Calculated properties

Crystal  Symmetry  Case  experiment  Theory  Remark  Average volume per atom [A^3/atom]
Pb3Pt2  P-3m1, #164  -  -  GGA-PBEsol  -  23.7
In6PtNi3La  Amm2, #38  -  -  GGA-PBEsol  -  19.0
MgHg3S4  R3m  -  -  DFT-LDA  -  24.2
CuNiCo  P3m1, #156  -  -  rSCAN  -  10.9
Ta5C3Sb2  R-3m, #166  -  -  HSE06 hybrid DFT  -  14.6
Hg2SnF6  P-62m, #189  -  -  GGA-PBEsol  -  16.1
Li2HPSe4  P1  -  -  GGA-PBEsol  -  20.8
SnCuAu2  R3m, #160  -  -  BEEF-vdW  -  20.3
IrFeBi2O8  Cmmm  -  -  GGA-PBEsol  doubtful  12.7
ordered Ga0.2Al0.8As  I-4m2, #119  -1% uniaxial deformation along [110]  -  HSE06 hybrid DFT  -  22.8
FeRu2Co  P4/mmm, #123  -  -  GGA-PBEsol  -  11.7
LuAlH6  R-3m  at 2 GPa  -  HSE06 hybrid DFT  -  7.9
Hg3S2Te  Cc  P1 order  -  PET-OMat-S (machine-learned potential)  -  30.0
B2PSb  P3m1, #156  -  -  PET-MAD-S 1.6 (machine-learned potential)  -  14.8
Ga3Zr2  Cmcm, #63  -  Ga3Zr2 (Fdd2): volume 17.85 Å³/atom (diffraction)  r2SCAN meta-GGA  -  18.4
AgCuAl2S4  I-42m  -  -  SevenNet-l3i5 (machine-learned potential)  -  20.1
SbPOCl8  Pnma, #62  external pressure of 0.5 GPa  SbPOCl8 (Pnma) at ambient pressure: volume 26.86 Å³/atom (diffraction)  rVV10  -  25.0
4H-germanium  P63/mmc, #194  +3% uniaxial deformation along [0001]  unstrained Ge (Fd-3m): volume 22.63 Å³/atom (diffraction)  SOGGA  -  23.0
Zr5Ru4In  P4/mmm  +1.2% uniaxial strain along [100]  -  GGA-PBEsol  -  17.9
Co4Sc3LaGe2Si2  I4mm, #107  -  -  r2SCAN meta-GGA  -  17.0
PbSnBe2PAs3  P1, #1  -  -  GGA-PBEsol  -  21.8
Ir10MoV  Imm2, #44  -  -  SG4  -  14.0
La2Se2HF  P-6m2, #187  -  -  rSCAN  -  20.5
Cd3Zn4SSe6  Cm  -  -  PET-MAD-S 1.6 (machine-learned potential)  -  24.7
Na12Li2Mn2O9  P-3  -  -  PBE+U  -  14.1
Mg3MoN3  Cmcm  -  -  r2SCAN-L  -  11.4
Eu2Cs2AsSb  P4mm, #99  -  -  r2SCAN meta-GGA  -  43.0
Au3Sn  Fm-3m  -  -  N12-SX  -  19.0
carbon dioxide phase I  -  external pressure of 2 GPa  CO2 (Pa-3) at ambient pressure: volume 14.82 Å³/atom (150 K, diffraction)  PET-OMAD-S+D3(BJ) (machine-learned potential)  -  12.4
Mg4Sn3  Immm  -  -  PET-OMAD-S (machine-learned potential)  -  22.8
α-titanium  -  -  volume 17.66 Å³/atom (diffraction)  rSCAN  -  17.2
Ni2P (dinickel phosphide)  I4/mcm, #140  -  Ni2P (P-62m): volume 11.17 Å³/atom (diffraction)  r2SCAN meta-GGA  -  11.5